Computed values

r2SCAN+rVV10, from the Fermi surface predicts that Rb5Bi2Sb2 (space group C2/m) has an average plasma frequency ω_p of 1.07 eV.
r2SCAN meta-GGA predicts that anti-Ruddlesden–Popper Ba4As2O has a magnetization M of 0.00 μ_B/atom.
r2SCAN meta-GGA gives TiSi2O6 (space group C2/c) a κ_L along the highest-κ direction at 300 K (r2SCAN, BTE) of 13.87 W m-1 K-1.
r2SCAN meta-GGA gives SrCu9Ge4 (space group I4/mcm) a shear modulus of 59 GPa and a Young's modulus of elasticity of 152 GPa.
r2SCAN+U gives Mn2VO5 (space group Pnma) (temperature: 300, grain: 50) a r2SCAN+U BTE 4ph share of heat-carrying phonon scattering at T = 300 K of 9.8 %, a phonon mean free path at 50% cumulative lattice thermal conductivity at 300 K (BTE, r2SCAN+U) of 17.2 nm and a normalised phonon thermal conductivity κ_ph/κ_ph,bulk at grain size d = 50 nm and T = 300 K (r2SCAN+U) of 76.5 %.
r2SCAN meta-GGA predicts that the (015) surface of Hf3Cu4Si4 (space group Immm) has a work function Φ of 4.27 eV.
r2SCAN+rVV10 gives 16H polytype of cadmium iodide (space group P63mc) an electron effective mass for density of states calculations of 1.23 m0, a hole density-of-states effective mass of 5.23 m0, a minimum energy separation to the next conduction band for states near the CBM of 0.00 eV, a lightest principal electron mass of 0.46 m0, a maximum directional electron effective mass of 1.15 m0 and an absolute CBM offset between spin channels of 0.00 eV.
r2SCAN meta-GGA predicts that orthorhombic La2CoO4 has a mean atomic volume of 13.8 A^3/atom. Experimentally, it has a volume of 13.50 Å³/atom (diffraction).
r2SCAN meta-GGA predicts that NiAl2 (space group I4/mmm) has a magnetization M of 0.00 μ_B/atom.
r2SCAN+rVV10 predicts that Sc4CoTe (space group Pnma) has a formation energy of -0.56 eV/atom.
HSE06 hybrid DFT predicts that LaDyIn2O6 (space group Pmn21) (remark: 4f levels left out) has a computed direct band gap of 4.29 eV.
Boltzmann equation in r2SCAN+U, with Ge's mass set to 47.9 gives NiGeTeO6 (space group P312) (temperature: 300, mass of: Ge, mass: 47.9) a mean phonon Γ/ω at 300 K (r2SCAN+U BTE, atomic mass of one species altered) of 1.01 %, a relative coherence contribution to the lattice thermal conductivity at 300 K (BTE, r2SCAN+U, mass of one element modified) of 1.48 %, a proportion of heat-carrying phonon scattering caused by 4-phonon interactions at 300 K (Peierls-Boltzmann equation, r2SCAN with a Hubbard U correction, one element assigned a different mass) of 4.2 % and a mean free path above which phonons carry half of the heat at 300 K (Boltzmann transport equation, r²SCAN+U, altered mass for one element) of 53.9 nm.
r2SCAN meta-GGA predicts that the (01-12) Y5Zr3N8 surface (space group R-3m) has a surface energy γ of 1.32 J m⁻².
HSE06 hybrid DFT predicts that Li4TeO5 (space group P-1) has a computed direct band gap of 5.08 eV.
r2SCAN, for the best-conducting or the mean polarisation gives SmCu2Ge2 (space group I4/mmm) (remark: above a zero of ε1 at 0.93 eV that is too damped to count) a first plasmon energy E_p (best-conducting or mean polarisation) of 15.77 eV.
r2SCANh gives Nb2MoO8 (space group P1) a high-frequency relative permittivity of 4.57, a frequency of the softest optical mode at the Brillouin-zone center of 62 cm⁻¹ and a highest zone-centre vibrational frequency including the LO shift of 1020 cm⁻¹.
r2SCAN+U predicts that Cs4V2O7 (space group C2/m) has a computed direct band gap of 3.98 eV and a computed E_g^SOC of 3.97 eV.
r2SCAN+rVV10 gives KIn2Sb2 (space group C2/m) a formation energy of -0.34 eV/atom.
r2SCAN meta-GGA predicts that the (021) Ba2CdAs2 surface (space group Cmc21) has a surface energy γ of 0.61 J m⁻².
r2SCAN meta-GGA gives the (11-20) ordered ZnTe0.25S0.75 surface (space group R3m) a valence band maximum below the vacuum level of 5.40 eV.
r2SCAN meta-GGA predicts that the (112) Co5Ir2 surface (space group C2/m) has a surface energy γ of 2.20 J m⁻².
r2SCAN, with independent particles gives K12Au5Bi (space group Immm) an extinction coefficient k of the film at 193 nm of 0.89, a thin-film refractive index (n) at λ = 193 nm of 0.81 and a film thickness required to reach an optical density of 3 at 193 nm of 126 nm.
TASK predicts that AgOF (space group P21/c) has a computed direct–fundamental bandgap difference (TASK) of 0.00 eV.
r2SCAN meta-GGA predicts that the (201) Cs2In7Sb surface (space group P-4m2) has a surface energy γ of 0.38 J m⁻².